Compound; Space group; Functional; Remark; Result; expt.
LiRbS; No. 129; G0W0 with the Bethe-Salpeter equation (from r2SCAN); -; "calculated optical energy gap from BSE on top of G0W0 4.42 eV; lowest direct excitonic transition energy from G₀W₀ and the Bethe–Salpeter equation 4.48 eV; calculated binding energy of the exciton associated with the optical gap 0.38 eV"; -
KPH2; No. 11; G0W0 with the Bethe-Salpeter equation (from r2SCAN); -; "calculated optical energy gap from BSE on top of G0W0 3.43 eV; lowest direct excitonic transition energy from G₀W₀ and the Bethe–Salpeter equation 3.43 eV; calculated binding energy of the exciton associated with the optical gap 0.98 eV"; -
Ba3SiO3; No. 121; G0W0 with the Wannier-Mott model (from r2SCAN); with the binding by the Wannier-Mott model; calculated optical energy gap from BSE on top of G0W0 1.40 eV; -
m-lithium zirconate; -; G0W0 with the Bethe-Salpeter equation (from r2SCAN); -; "calculated optical energy gap from BSE on top of G0W0 5.73 eV; lowest direct excitonic transition energy from G₀W₀ and the Bethe–Salpeter equation 5.75 eV; calculated binding energy of the exciton associated with the optical gap 0.58 eV"; smallest direct gap = 5.5 eV (powder, UV-vis diffuse reflectance)
Ac3TlK2Se6; No. 12; G0W0 with the Bethe-Salpeter equation (from r2SCAN); estimated for the indirect exciton, with the direct one at 3.57 eV; calculated optical energy gap from BSE on top of G0W0 3.27 eV; -
VLi4O4F; No. 4; G0W0 with the Bethe-Salpeter equation (from r2SCAN); -; "calculated optical energy gap from BSE on top of G0W0 4.25 eV; lowest direct excitonic transition energy from G₀W₀ and the Bethe–Salpeter equation 4.26 eV; calculated binding energy of the exciton associated with the optical gap 3.01 eV"; -
LiF; Fm-3m; G0W0 with the Bethe-Salpeter equation (from r2SCAN); -; "calculated optical energy gap from BSE on top of G0W0 12.71 eV; lowest direct excitonic transition energy from G₀W₀ and the Bethe–Salpeter equation 12.71 eV; calculated binding energy of the exciton associated with the optical gap 2.12 eV"; band gap = 13.6 eV (direct)
Na3AsS4 (sodium thioarsenate); No. 114; G0W0 with the Bethe-Salpeter equation (from r2SCAN); -; "calculated optical energy gap from BSE on top of G0W0 3.16 eV; lowest direct excitonic transition energy from G₀W₀ and the Bethe–Salpeter equation 3.16 eV; calculated binding energy of the exciton associated with the optical gap 0.46 eV"; -